| Compound | Space group | experiment | Method | Remark | Result |
|---|---|---|---|---|---|
| C2H12F6N2O6P2U2 | P-1 | - | HSE06 | - | computed Eg (direct) 3.38 eV |
| GdYCF2 | P3m1, trigonal | - | r2SCAN | - | computed Eg (direct) 1.43 eV |
| Ra3AsBr3 | Pm-3m, cubic | - | HSE06 | - | computed Eg (direct) 1.59 eV; bandgap calculated with spin–orbit coupling (SOC) 1.59 eV; computed minimum direct band gap with spin-orbit coupling 1.59 eV |
| SiI3 | R-3, rhombohedral | - | HSE06 | - | computed Eg (direct) 3.79 eV; bandgap calculated with spin–orbit coupling (SOC) 3.53 eV; computed minimum direct band gap with spin-orbit coupling 3.61 eV |
| CoPuBr6 | C2/m | - | r2SCAN+U+rVV10 | - | computed Eg (direct) 0.97 eV; bandgap calculated with spin–orbit coupling (SOC) 0.99 eV |
| Eu2Re6S11 | R-3c, rhombohedral | - | r2SCAN | - | computed Eg (direct) 0.77 eV; bandgap calculated with spin–orbit coupling (SOC) 0.48 eV |
| Sr2HfSe4 | Pbam, orthorhombic | - | HSE06 | - | computed Eg (direct) 1.82 eV; bandgap calculated with spin–orbit coupling (SOC) 1.74 eV; computed minimum direct band gap with spin-orbit coupling 1.74 eV |
| SrYCuSe3 | Pnma, orthorhombic | - | HSE06 | - | computed Eg (direct) 1.93 eV; bandgap calculated with spin–orbit coupling (SOC) 1.88 eV |
| TlLuS2 | R-3m, rhombohedral | - | GW (G0W0 from r2SCAN) | - | computed Eg (direct) 3.58 eV; VBM quasiparticle weight Z 0.78; Z(CBM) 0.81; bandgap calculated with spin–orbit coupling (SOC) 1.95 eV; computed minimum direct band gap with spin-orbit coupling 3.43 eV |
| K2Au2SnS4 | P-1, triclinic | band gap 2.78 eV | HSE06 | - | computed Eg (direct) 2.91 eV; bandgap calculated with spin–orbit coupling (SOC) 2.61 eV; computed minimum direct band gap with spin-orbit coupling 2.83 eV |
| Rh2Zr2O7 | Fd-3m | - | HSE06 | - | computed Eg (direct) 3.25 eV; bandgap calculated with spin–orbit coupling (SOC) 2.88 eV |
| Bi2MgSe4 | R-3m, rhombohedral | - | GW (G0W0 from r2SCAN) | - | computed Eg (direct) 1.37 eV; VBM quasiparticle weight Z 0.77; Z(CBM) 0.79; bandgap calculated with spin–orbit coupling (SOC) 0.71 eV; computed minimum direct band gap with spin-orbit coupling 0.71 eV |
| low-temperature clinopyroxene LiCrSi2O6 | - | - | HSE06 | - | computed Eg (direct) 5.31 eV |
| Sr3CuNb2O9 | C2/m, monoclinic | - | HSE06 | - | computed Eg (direct) 4.14 eV |
| Ca3Fe2N4 | Imm2 | - | HSE06 | - | computed Eg (direct) 2.13 eV |
| C12H2F8N2 | P21/c | - | HSE06 | - | computed Eg (direct) 2.87 eV; bandgap calculated with spin–orbit coupling (SOC) 2.81 eV |
| BaTiSe3 | Cmc2_1, orthorhombic | BaTiSe3 (P31c): band gap 0.2 eV (lowest absorption edge in polarised infrared transmission) | HSE06 | - | computed Eg (direct) 0.05 eV; bandgap calculated with spin–orbit coupling (SOC) 0.12 eV; computed minimum direct band gap with spin-orbit coupling 0.12 eV |
| SrIn2TiF8 | P2/m, monoclinic | - | HSE06 | - | computed Eg (direct) 2.11 eV; bandgap calculated with spin–orbit coupling (SOC) 1.97 eV |
| CaCdCoF6 | P-31c, trigonal | - | HSE06 | - | computed Eg (direct) 4.40 eV |
| RbK2TlBr6 | R3 | - | r2SCAN+rVV10 | - | computed Eg (direct) 2.30 eV; bandgap calculated with spin–orbit coupling (SOC) 2.14 eV |
| LiPbMnO4 | Imma | - | HSE06 | - | computed Eg (direct) 2.04 eV; bandgap calculated with spin–orbit coupling (SOC) 1.95 eV |
| Rb5Zr2F13 | C2/m, monoclinic | - | HSE06 | - | computed Eg (direct) 8.49 eV; bandgap calculated with spin–orbit coupling (SOC) 8.44 eV |
| C5H4LiNO3S | P-1, triclinic | - | HSE06 | - | computed Eg (direct) 5.22 eV; bandgap calculated with spin–orbit coupling (SOC) 5.21 eV |
| Cs3NaCr2O8 | P-3m1 | - | HSE06 | - | computed Eg (direct) 4.49 eV; bandgap calculated with spin–orbit coupling (SOC) 4.49 eV |
| Li2HgSiO4 | I-42m, tetragonal | - | r2SCAN | - | computed Eg (direct) 2.64 eV; bandgap calculated with spin–orbit coupling (SOC) 1.65 eV |
| RbB3O5 | C2/c, monoclinic | - | HSE06 | - | computed Eg (direct) 7.61 eV; bandgap calculated with spin–orbit coupling (SOC) 7.61 eV |
| green phase BaTm2CuO5 | - | - | HSE06 | 4f levels left out | computed Eg (direct) 3.76 eV |
| K2HgSiTe4 | I-42m, tetragonal | - | HSE06 | - | computed Eg (direct) 1.48 eV; bandgap calculated with spin–orbit coupling (SOC) 1.23 eV; computed minimum direct band gap with spin-orbit coupling 1.40 eV |
| C20H30MnN16O4S2 | P-1, triclinic | - | HSE06 | - | computed Eg (direct) 2.95 eV |
| Lu2GaSbO7 | Imma | - | r2SCAN | - | computed Eg (direct) 3.31 eV; bandgap calculated with spin–orbit coupling (SOC) 3.27 eV |
| Rb4Zr6BCl18 | C2/m, monoclinic | - | HSE06 | - | computed Eg (direct) 0.66 eV |
| K3USb3Se8 | R-3m, rhombohedral | - | r2SCAN+rVV10 | - | computed Eg (direct) 0.95 eV; bandgap calculated with spin–orbit coupling (SOC) 0.60 eV |